- PdTe2Br6 (P-1, #2), at p = 2 GPa: HSE06+D3(BJ) computed energy band gap 1.3 eV
- CrZn12 (Im-3, #204), cell parameters taken from CrAl12: HSE12s computed energy band gap 0.0 eV
- HgPb4Se4Te (I4mm, #107): HSE06 hybrid DFT computed energy band gap 0.0 eV
- PdCu4In (F-43m, #216): PBEsol+DMFT computed energy band gap 0.0 eV
- MgTiCdGa (Pmmm, #47), -1.5% equibiaxial strain in (010): GGA-PBEsol computed energy band gap 0.0 eV
- C4H8N10O8 (P-1), +3% biaxial strain in the (001) plane, other dimensions held: HSE06+D3(BJ) computed energy band gap 3.8 eV
- CsHAs2MoO9 (P21/c, #14): WC computed energy band gap 3.2 eV
- Pb6SSeTe4 (Cm, #8), biaxially strained by -3% in the (100) plane, cell otherwise fixed: PBE0 computed energy band gap 1.3 eV
- Y6As2SbBi3 (C2/m, #12), -4.5% [100] uniaxial strain: AM05 computed energy band gap 0.0 eV
- H4FeO2Br2 (C2/m), spins up-down-up-down: HSE06 hybrid DFT (remark: doubtful: the run may have ended in a false, metastable or unconverged electronic or spin state) computed energy band gap 3.3 eV
- trirutile-type magnesium tantalate, +3% axial strain along [110] at fixed cross-section: GGA-PBEsol computed energy band gap 2.8 eV [experimental value: MgTa2O6 (P42/mnm): optical gap 4.28 eV (at an unstated temperature, from the absorption edge in transmission, on a single crystal)]
- Ag2PdO2 (Immm, #71): HSE06 hybrid DFT computed energy band gap 1.1 eV
- Sr3Ta2TiO9 (P-3m1, #164): r²SCAN+D3(BJ) computed energy band gap 0.0 eV
- BaBiAsO6 (P312): DD-r²SCANH computed energy band gap 4.0 eV
- Ag3AuZn2O8 (P-1, #2): evGW0@r²SCAN computed energy band gap 2.1 eV
- W2VSe6 (C2/m, #12): HSE06 hybrid DFT computed energy band gap 0.0 eV